Calculated properties

MgZn3Te4 in I-42m | AMSET without the carriers' screening of phonons (r2SCAN's bands fitted to HSE06's, with spin-orbit coupling) | Seebeck coefficient with 10¹⁹ electrons per cm³ at 900 K by AMSET -235 μV/K | rate at which polar phonons scatter electrons in the pure crystal at 900 K 93.8 per ps | share of polar phonons in the pure crystal's scattering of electrons at 900 K 92 % | conductivity with 10¹⁹ electrons per cm³ at 900 K by AMSET 110 S/cm
Nd2Hg5 in Ibam | r2SCAN | width of the hyperbolic range of photon energy 0.00 eV | chroma C* 4 | lightness L* 80 | redness a* 4 | yellowness b* -1 | least plasma energy over polarisations 2.95 eV
Mn3Co4Si in I4/mmm, (116) surface plane | r2SCAN | surface energy 2.50 J/m²
ZnSiAsP in I212121, (011) surface plane | r2SCAN | surface energy 0.92 J/m²
Sr3Al2N4 in Pnna | a photodiode's simulation (drift-diffusion, with HSE06's gap and AMSET on r2SCAN's bands) | photodiode bandwidth 0.16 GHz | bandwidth-efficiency product 0.11 GHz | saturation current density 76.0 A/cm² | quantum efficiency at 355 nm 67 %
Mg2IrCu3 in R-3m, (10-14) surface plane | r2SCAN | surface energy 1.61 J/m²
Li2W2O7 (lithium ditungstate) in P-1 | Boltzmann equation in the hybrid HSE06 | share of the lattice thermal conductivity that is tunnelling between modes at 300 K by the Boltzmann equation in HSE06 8.26 % | ratio of the best direction's lattice thermal conductivity to the worst's at 300 K by the Boltzmann equation in HSE06 1.97 | lattice thermal conductivity in its worst direction at 300 K by the Boltzmann equation in HSE06 3.03 W/(m K) | mean width of the phonons, as a share of their frequency, at 300 K by the Boltzmann equation in HSE06 2.59 % | mean lattice thermal conductivity at 300 K by the Boltzmann equation in HSE06 4.47 W/(m K) | mean lattice thermal conductivity in HSE06 at 300 K in grains of 20 nm 1.74 W/(m K)
Y3Ni4Zn2 in Amm2, compare: mixture | RPBE | volume in RPBE 18.08 Å³ per atom | formation energy in RPBE -0.411 eV per atom
CsCl-type VFe, (110) surface plane | r2SCAN | work function 4.56 eV
Zn4Al in R-3m | r2SCAN | phonon-limited resistivity at 300 K along the best direction in r2SCAN, with any correction for spin-orbit coupling 4.53 μΩ cm
ThGe2 (thorium digermanide) in Cmcm | r2SCAN | net moment 0.00 μB per atom
Ir3Ge2 in Cmcm | r2SCAN | density 16.09 g/cm³ | energy above competing phases 82 meV/atom | cohesive energy 6.01 eV/atom | states at Fermi level 0.30 per eV per atom
SbTe2Se6 in P-1 | r2SCAN+rVV10 | density 5.04 g/cm³ | energy above competing phases 96 meV/atom | cohesive energy 2.66 eV/atom
Li2CuO2 (dilithium cuprate) in Immm | r2SCAN | net moment 0.00 μB per atom [observed: saturation moment per atom 0.198 μB (single crystal, in a saturating field, 1.45 K, pulsed-field magnetization to 60 T)]
Ba2YF7 in C2/c | r2SCAN0, of the electrons alone, at long wavelengths | birefringence 0.010 | refractive index 1.546
Bi4In2Se9 in P-3c1 | strained cells' levels (r2SCAN, without spin-orbit coupling) | holes' deformation potential 2.2 eV